Simulation summary

At the DFT-r2SCAN level, Ag2CuMo2 in #107 (P = 8 GPa) (remark: without LO-TO splitting) shows a highest-frequency Γ mode without LO–TO splitting of 245 1/cm.

According to revM06, MgN2Ti in #166 has a calculated Eg^dir of 4.402 eV.

At the PET-OMat-S (machine-learned potential) level, AgBa2P in #160 shows a minimum optical phonon frequency ω_min at the Γ point (imaginary modes negative) of 50.42 1/cm.

At the WC level, Al4CaMg in #216 shows an average DOS within approximately ±0.2 eV of the Fermi level of 0.443 states/eV per atom.

At the rVV10 level, CF2La2 in #164 shows a volume of 19 A^3/atom.

According to DFT-PBEsol, BaIn2Se3Te in #5 (under biaxial strain of -1% in the (100) plane) (remark: without LO-TO splitting) has a highest-frequency Γ mode without LO–TO splitting of 226 1/cm.

In the lab, unstrained O2Si (C2/c) shows a volume of 11.38 Å³/atom (diffraction). At the PET-OMat-S+D3(BJ) (machine-learned potential) level, coesite (O2Si) in #15 (under biaxial strain of +1% in the (010) plane) shows a volume of 12 A^3/atom.

According to MN15, BaO4Pb3 in #107 (uniaxial strain ∥ [100]: +1.5%, transverse dimensions constant) has a calculated bandgap of 4.2 eV.

At the DFT-r2SCAN level, Al4CuRh3 in #229 shows a crystallographic density Dx of 7.555 g/cc, an average nearest-neighbour interatomic distance of 2.578 Å, a cell parameter a of 5.954 Å, a mean nearest-neighbour (NN) distance of rhodium for a coordination number of 8 of 2.578 Å and a mean nearest-neighbour (NN) distance of copper for a coordination number of 8 of 2.578 Å.

According to DFT-HSE06, O6Pb3Sn in #148 (P = 6 GPa) has a volume of 14 A^3/atom.

At the rev-vdW-DF2 level, Se3TaTeW in #156 (under biaxial strain of +3% in the (0001) plane) (remark: without LO-TO splitting) shows a highest-frequency Γ mode without LO–TO splitting of 269 1/cm.

In the lab, MgO2 (Pa-3) shows an optical gap of 4.41 eV (nanostructure, UV-Vis absorption). According to DD-PBE0, pyrite-type MgO2 has a calculated Eg^dir of 8.505 eV.

According to DFT-r2SCAN, CS3Sc4 in #65 has a crystallographic density Dx of 3.619 g/cc, an average nearest-neighbour interatomic distance of 2.441 Å, a cell parameter a of 7.288 Å, a unit cell dimension b of 10.20 Å, a cell length c of 3.555 Å and a mean distance between the carbon site and the 6 closest atoms of 2.352 Å.

According to DFT (LDA), CsNaGe2F6 in Pm (remark: doubtful) has a hole eff. mass (directional harmonic avg.) of 1.472 m₀.

According to DFT-PBEsol, BaCaV2Ni2Sb4 in C222 has a volume of 23 A^3/atom.

According to DFT-r2SCAN, Au3Cu4InSn4 in #121 has a formation energy from the elements of 0.0 eV/atom.